DFT results

crystal	symmetry	case	theory	remark	result	measured
AgZn	Pm-3m	on the lattice of HfZn	PET-OMat-S (machine-learned potential)	-	shear modulus (Hill average) 12.06 GPa; Young's modulus (Hill average) 33.32 GPa; elastic constant C11 49.25 GPa; elastic constant C12 45.93 GPa; elastic constant C44 32.65 GPa; Poisson's ratio (Hill average) 0.382	unstrained AgZn (Pm-3m): C11 101.9 GPa (ultrasonic pulse-echo data of Matsuo 1980), C44 54.8 GPa (ultrasonic pulse-echo data of Matsuo 1980)
Au₄In₃Sn	Pmm2	(010) plane strained biaxially by +3%, remaining dimensions unchanged	DFT (PBE)	-	mean distance to the nearest neighbour 2.901 Å; shortest distance from Sn to its first shell of neighbours 2.891 Å; longest distance from Sn to its first shell of neighbours 3.255 Å	-
CuCoAl₂	I4/mmm	-	MS2	-	density of states within about 0.2 eV of the Fermi level 0.477 states/eV per atom	-
GaAl₅P₂Sb₄	Cm	+3% [010] uniaxial strain	PET-OMat-S (machine-learned potential)	-	energy relative to the unstrained cell 5.941 meV/atom; uniaxial stress, positive in tension 2.345 GPa	-
Cd2Zr2P3Cl3	C2/m	-	PBE+D3(BJ)	-	formation energy -0.8 eV per atom	-
HfTi₃Si₄	Pm	(001) plane strained biaxially by +2.4%, remaining dimensions unchanged	DFT (PBE)	-	density of states within about 0.2 eV of the Fermi level 0.322 states/eV per atom; mean in-plane stress, positive in tension 7.657 GPa	-
CoCu	P-6m2	-	DFT (PBEsol)	-	volume 11 Å³ per atom	-
ZnSO₄	F4̄3m	-	LAK	-	calculated band gap 4.9 eV	-
PdFe	R3̄m	-	DFT (PBE)	not the ground state; doubtful: it includes the strain energy of another functional's geometry	formation energy 0.1 eV per atom	-
Hf2NbN3	Cmmm	-	DFT-LDA	doubtful: it includes the strain energy of another functional's geometry	formation energy -2.2 eV per atom	-
Ru	-	-	MACE-MPA-0 (machine-learned potential)	without LO-TO splitting	highest zone-center phonon frequency 201 cm⁻¹	-
InGaS₂	R3m	-	MACE-MPA-0+D3(BJ) (machine-learned potential)	-	volume 24 Å³ per atom	-
CsNC	Amm2	on the lattice of CsNO	r2SCAN meta-GGA	-	calculated band gap 4.2 eV	-
PtNiGe₂	P2₁/m	+0.75% isotropic strain within the (001) plane	MACE-MPA-0 (machine-learned potential)	-	energy relative to the unstrained cell 0.892 meV/atom; mean in-plane stress, positive in tension 1.241 GPa	-
ZnC₆	P6/mmm	-	GFN1-xTB (tight binding)	-	volume 15 Å³ per atom	-
orthorhombic BaI₂	-	+2.25% [100] uniaxial strain	DFT (PBE)	-	volume 44 Å³ per atom	unstrained BaI2 (Pnma): volume 42.18 Å³/atom (diffraction)
Y₂GeSiO₇	Pm	-2% isotropic strain within the (001) plane	DFT (PBE)	-	energy relative to the unstrained cell 7.062 meV/atom; mean in-plane stress, positive in tension -4.138 GPa	-
rhombohedral Al4C3	R-3m	+3% biaxial strain in the (0001) plane	r2SCAN meta-GGA	-	hole mass (harmonic mean over directions) 0.681 m_e	-
BaFe2Al9	P6/mmm	-	DFT (PBE)	-	volume 18 Å³ per atom	-
CuCoAl	Pmmm	-	DFT (PBE)	-	volume 14 Å³ per atom	-
PtCu₂	Fm3̄m	-	DFT (PBE)	-	volume 17 Å³ per atom	-
scheelite HfGeO₄	-	+1.5% [110] uniaxial strain	DFT (PBE)	without LO-TO splitting	highest zone-center phonon frequency 743 cm⁻¹	-
Ga₈P₇As	F4̄3m	(111) plane strained biaxially by +2.25%, remaining dimensions unchanged	PET-OMat-S (machine-learned potential)	-	energy relative to the unstrained cell 11.78 meV/atom; mean in-plane stress, positive in tension 3.742 GPa	-
TiSn₂Se₆	-	sheet	DFT (PBE)	-	lattice constant a 3.715 Å; lattice constant b 20.01 Å; mean distance to the nearest neighbour 2.645 Å; height between the outermost atoms 3.245 Å; shortest distance from Sn to its first shell of neighbours 2.702 Å; longest distance from Sn to its first shell of neighbours 2.778 Å	-
Mg₂Zn₄SSe₅	P3m1	-	DFT (PBE)	-	hole mass (harmonic mean over directions) 0.396 m_e; shear modulus (Hill average) 21.88 GPa; Young's modulus (Hill average) 57.72 GPa; elastic constant C11 84.23 GPa; elastic constant C12 39.88 GPa	-
NbW₄MoC₆	P6̄m2	-2% isotropic strain within the (0001) plane	PET-MAD-S 1.6 (machine-learned potential)	-	volume 10 Å³ per atom	-
YCrO₃	Pnma	-1% isotropic strain within the (100) plane	revTPSS	not the ground state; doubtful	mean electron effective mass 1.99 electron masses	-
BiSbTe3	R3m	-4.5% uniaxial strain along [11-20]	PBE0	doubtful: the step to a band edge, which was taken from another method's bands, may not hold here	calculated smallest direct gap 0.494 eV	-
antiperovskite Fe₃AlC	-	-	SevenNet-l3i5 (machine-learned potential)	-	volume 11 Å³ per atom	-
InScAl₂N₄	P4̄2m	-	HSE06 hybrid DFT	-	calculated band gap 3.6 eV	-
GeSi₃	Pmm2	under an applied pressure of 3 GPa	Tersoff (force field)	-	volume 20 Å³ per atom	-
Sr₂ZrNbO₆	P4/mmm	-	DFT (PBEsol)	-	density of states within about 0.2 eV of the Fermi level 0.219 states/eV per atom	-